formula; space group; system; theory; remark; ΔHf [eV/atom]; experiment
SrCaAg; Cmcm; -; r²SCAN; -; -0.15; -
Mn2Fe4SiGe; P4/mmm; superlattice with a 1 + 1 repeat; WC; -; -0.21; -
Y2CuAgO4; P-3m1; superlattice with a 2 + 2 repeat; r²SCAN; -; -2.59; -
CuAgC4N6; C2/m; superlattice with a 1 + 1 repeat; rev-vdW-DF2; doubtful: it relaxed to a cell whose proportions differ from the given one's by over 8%; 0.34; -
HfTiWAl2Ga; Cm; superlattice with a 1 + 1 repeat; LDA; doubtful: it includes the strain energy of another functional's geometry; -0.29; -
Ti2CuAl2; I4mm; -; optB88-vdW; doubtful: it includes the strain energy of another functional's geometry; -0.35; -
BaCaCuZn4Ge3; P-4m2; 2 + 2 superlattice; GGA-PBEsol; -; -0.32; -
HfCo4Zn; F-43m; -; r²SCAN; doubtful; -0.20; -
ordered RuSi0.5Ge0.5; Fm-3m; superlattice with a 1 + 1 repeat; LDA; -; -0.46; -
Hf3Zr3PtPd; R3; superlattice with a 1 + 1 repeat; PET-OMat-S (machine-learned potential); -; -0.42; -
MoP; Pnma; -; AM05; doubtful: it includes the strain energy of another functional's geometry; -0.67; -
Ir2Ni4Al2C; P4/mmm; -; TPSS; doubtful: it includes the strain energy of another functional's geometry; -0.35; -
Li2WS3; R-3c; -; HSE; doubtful: it includes the strain energy of another functional's geometry; -0.80; -
ordered ScAs0.5Sb0.5; R-3m; -; LDA; doubtful: it includes the strain energy of another functional's geometry; -1.23; -
Sc4ZrTiO2; P-3m1; 2 + 2 superlattice; r²SCAN; -; -1.58; -
Sc3TiNi2; P4/mmm; -; MACE-MPA-0 (machine-learned potential); -; -0.28; -
V4Pt; R-3m; -; MS2; doubtful: it includes the strain energy of another functional's geometry; -0.31; -
IrGe; Pnma; -; r²SCAN; -; -0.35; formation enthalpy -66.2 kJ/mol (by direct synthesis calorimetry)
Hf3Sn; Pm-3n; -; r2SCAN+D3(BJ)-ATM; -; -0.26; -
W2IrPt; P2/m; superlattice with a 2 + 2 repeat; r²SCAN; -; -0.29; -
CrMnAs2; Pmn21; -; HSE; doubtful: it relaxed to a cell whose proportions differ from the given one's by over 8%; -0.43; -
Ag4SiGeS2Te4; Cm; superlattice with a 2 + 2 repeat; PET-OMat-S (machine-learned potential); -; -0.13; -
hexagonal Ti3Sn; -; -; GGA-PBEsol; -; -0.36; -
MgAu3; Pmmn; -; r²SCAN; -; -0.41; -